According to GGA-PBEsol, the (110) surface of Zr3Au (space group P4/mmm) (6.8 Å film) has a specific surface energy of 1.79 J/m².
At the HSEsol level, the ZrTiPd2 (110) surface (space group P4/mmm) (10.8 Å film) (remark: doubtful: it includes the strain energy of another functional's geometry) shows a specific surface energy of 1.75 J/m².
According to GGA-PBEsol, a (11-20)-oriented slab of TiCoAl2 (about 8 Å thick (on the ordered crystal's own axes)) has a N(E) within ~0.2 eV of EF of 1.021 states/eV per atom, a spin polarization near the Fermi level of -14.87 % and a maximum atom-resolved spin moment of 1.042 μB.
According to GGA-PBEsol, a neutral hafnium-on-vanadium antisite (Hf_V) in Hf2V3Rh (space group R-3m) (24-atom cell) has a N(E) within ~0.4 eV of EF of 0.941 states/eV per atom.
At the GGA-PBEsol level, the TiNb3 (110) surface (space group Fm-3m) (9.2 Å film) shows a specific surface energy of 2.18 J/m².
According to revPBE0, a neutral chlorine-site vacancy (V_Cl) in Fr2AgBiCl6 (space group Fm-3m) (30-atom cell) (remark: doubtful) has a calculated largest spacing between adjacent energy levels near the Fermi level of 2.056 eV.
According to r²SCAN, Ag2CuNTe4 (space group P-421m) has a lattice parameter a of 6.226 angstrom, a c-axis lattice parameter of 10.55 angstrom, a crystal density of 6.524 g/cc, a mean NN distance of 2.408 angstrom and an average nearest-neighbor distance around Cu (CN = 4) of 2.535 angstrom.
According to r²SCAN, a neutral lanthanum-site vacancy (V_La) in La2CrIr3P4 (space group P-4m2) (30-atom cell, from the pure elements) (remark: not the ground state) has a formation energy E_f of 5.01 eV.
At the optPBE-vdW level, Mg2NiCu (space group Fm-3m) (remark: without LO-TO splitting) shows a highest optical phonon frequency at Γ of 288 1/cm.
According to r²SCAN, cubic perovskite KTaO3 has a calculated largest spacing between adjacent energy levels near the Fermi level of 2.583 eV and a calculated energy of the lowest unoccupied state relative to the highest occupied state of 2.583 eV. Experiment gives it a band gap of 3.5 eV (n-type).
According to GGA-PBEsol, RuPtAl2 (space group P4/mmm) has a cell volume per atom of 13.5 Å^3/atom.
At the PBEsol+DMFT level, MoOI2Cl2 (space group P1) shows a calculated energy gap of 0.00 eV.
According to GGA-PBEsol, WCoGe (space group P-62m) has a bulk elastic modulus of 233 GPa.
At the LDA level, a (11-20)-oriented slab of BaAuGa2 (about 9 Å thick (on the ordered crystal's own axes), with Al for the outermost Ga) shows a N(E) within ~0.2 eV of EF of 0.564 states/eV per atom.
At the PET-OMat-S (machine-learned potential) level, Mn substituting for Co in CoNi2Cu2 (space group P-3m1) (1 in 7) shows a ΔE_sub of -0.13 eV.
According to r2SCAN+rVV10+SOC, Zr3RuRh2 (space group P-3m1) has a N(E) within ~0.2 eV of EF of 0.846 states/eV per atom.
At the r²SCAN level, PdSnSe2 (space group R-3m) shows a cell volume per atom of 21.3 Å^3/atom.
At the HSE level, the TiNb2C (10-10) surface (space group P63/mmc) (13.3 Å film) shows a N(E) within ~0.2 eV of EF of 0.659 states/eV per atom.
At the r2SCAN+D3(BJ) level, a sheet of 2H-WS2 (space group P63/mmc) (4 layers) shows an E_vac − E_CBM of 4.01 eV. In experiments on WS2 (R3m), the electron affinity is 3.62 eV (film, 1 layer, inverse photoemission with UPS).
According to HSE, a neutral niobium-site vacancy (V_Nb) in NbMo5Pt2 (space group P-4m2) (32-atom cell) has a N(E) within ~0.4 eV of EF of 0.759 states/eV per atom.
At the HISS level, the Cd3SnSe4 (100) surface (space group I-42m) (6.2 Å film) shows an IP of 6.67 eV.
According to HSE, zirconium replacing chromium (Zr_Cr) in MoSi2-type Cr2Al (1 in 18) (remark: doubtful: it includes the strain energy of another functional's geometry) has a ΔE_sub of 0.68 eV.
At the PBEsol+DMFT level, Ti6Ga2C (space group P4/mmm) shows a maximum PM-phase persistent d-shell moment of 0.343 μB and a max. instantaneous d moment of 1.678 μB.
At the HSE03 level, cobalt replacing calcium (Co_Ca) in CaCu2O3 (space group Pmmn) (1 in 8) (remark: doubtful: the cell isn't fully relaxed) shows a N(E) within ~0.4 eV of EF of 0.000 states/eV per atom, a total spin magnetic moment of the cell of 5 μB and a maximum atom-resolved spin moment of 2.630 μB.